First-principles data

At the r2SCAN meta-GGA level, ScCo3P2 in No. 191 shows a magnetic moment of 0.0 μB per atom. At the DFT (PBE) level, Sm2YCdZn4 in No. 166 (-3% uniaxial deformation along [0001]) shows a magnetic moment of 1.5 μB per atom. At the LDA (VWN) level, NbMn2Al in No. 225 (in the unit cell of NbRu2Al) shows a magnetic moment of 0.5 μB per atom. At the PBE+U level, LiCrIrO4 in No. 95 shows a magnetic moment of 0.0 μB per atom. According to DFT (PBE), silver chromium diselenide (AgCrSe2) in No. 166 has a magnetic moment of 0.8 μB per atom. As measured, AgCrSe2 (hexagonal delafossite-type, polar R3m) has a saturation moment per atom of 0.7 μB (single crystal, in a saturating field, pulsed-field magnetization). At the DFT (PBE) level, Ni9Al2Ge in No. 123 (ε_biax = +2.25% in the (100) plane) shows a magnetic moment of 0.0 μB per atom. According to rev-vdW-DF2, iron monotelluride (FeTe) in No. 67 (+2.4% biaxial strain parallel to (001), zero out-of-plane strain) has a magnetic moment of 0.0 μB per atom. According to r2SCAN meta-GGA, CsAg3Co4F12 in Amm2 has a magnetic moment of 0.0 μB per atom. At the DFT (PBE) level, CoRhAl2 in P4/mmm (at 12 GPa) shows a magnetic moment of 0.0 μB per atom. At the vdW-DF level, Sr2TiRuO6 in No. 87 shows a magnetic moment of 0.2 μB per atom. According to DFT (PBE), NbMoCo6 in No. 187 (-2.4% uniaxial deformation along [11-20]) has a magnetic moment of 0.2 μB per atom. According to BLYP, Co5Ag6Ir in P3m1 has a magnetic moment of 0.7 μB per atom. According to DFT (PBEsol), elemental iron (Fe) in No. 139 (ε_biax = -3% in the (100) plane) has a magnetic moment of 0.0 μB per atom. Experimentally, Fe (bct, I4/mmm) has a saturation moment per atom of 2.2 μB (40 K, 0.8 nm film on MgO(001), Au capped, polarised neutron reflection). At the DFT (PBEsol) level, ThFe2 in No. 227 (pressure: 12 GPa) shows a magnetic moment of 0.8 μB per atom. According to DFT-LDA, Sr3MgFe2O6 in No. 123 has a magnetic moment of 0.4 μB per atom. According to DFT (PBEsol), Cu2CoMnO4 in No. 119 (ε_biax = +1% in the (001) plane) has a magnetic moment of 0.6 μB per atom. At the DFT (PBE) level, Sc3MnBC3 in No. 8 shows a magnetic moment of 0.2 μB per atom. According to DFT (PBEsol), sidorenkite (Na3MnCPO7) (-1% uniaxial deformation along [001]) has a magnetic moment of 0.4 μB per atom. According to DFT (PBE), Ti4CrC5 in No. 166 (ε_biax = -1% in the (0001) plane) has a magnetic moment of 0.0 μB per atom. According to rSCAN, CoPt in Pmma has a magnetic moment of 1.3 μB per atom. In experiments on CoPt (CuAu type, P4/mmm), the saturation moment per atom is 1 μB (0 K, ordered state). According to DFT (PBEsol), Mn2AlC2 in No. 65 has a magnetic moment of 0.1 μB per atom. According to DFT-LDA, orthorhombic lithium copper vanadate (ε_biax = -4.5% in the (010) plane) (remark: doubtful: the cell isn't fully relaxed) has a magnetic moment of 0.0 μB per atom. When unstrained LiCuVO4 (Imma) is measured, the saturation moment per atom is 0.1643 μB (single crystal, in a saturating field, along c, 1.3 K, pulsed-field magnetisation). According to DFT-LDA, half-Heusler NiFeSb (remark: not the ground state) has a magnetic moment of 1.2 μB per atom. As measured, it has a saturation moment per atom of 0.787 μB (C1_b half-Heusler). According to LAK, Fe2Mn in No. 139 (-4.5% uniaxial deformation along [110]) has a magnetic moment of 3.1 μB per atom. According to AM05, Fe2Co3Pt3 in P-4m2 (+0.8% biaxial strain in the (001) plane) has a magnetic moment of 1.5 μB per atom. According to PBE+U, RbK2Mn2F7 in No. 139 has a magnetic moment of 0.0 μB per atom. At the DFT (PBEsol) level, NbCoAl2 in No. 123 (+0.75% shear, axes [110] and [001]) shows a magnetic moment of 0.1 μB per atom. At the r2SCAN meta-GGA level, MnCoPdNi in No. 47 shows a magnetic moment of 1.7 μB per atom. According to vdW-DF-C09, tetragonal perovskite monostrontium ruthenate in No. 140 (ε_biax = +1% in the (001) plane) has a magnetic moment of 0.3 μB per atom. As measured, unstrained SrRuO3 (orthorhombic distorted perovskite (GdFeO3 type), Pnma) has a saturation moment per atom of 0.28 μB (high-field magnetization). At the DFT (PBE) level, Co2WMoO8 in No. 3 (-2.4% uniaxial deformation along [100]) shows a magnetic moment of 0.5 μB per atom. At the r2SCAN meta-GGA level, TiVO4 in No. 113 (-2% uniaxial deformation along [001]) shows a magnetic moment of 0.2 μB per atom. At the rSCAN level, FeGe2 in Fmmm (+2% biaxial strain in the (110) plane) shows a magnetic moment of 0.0 μB per atom.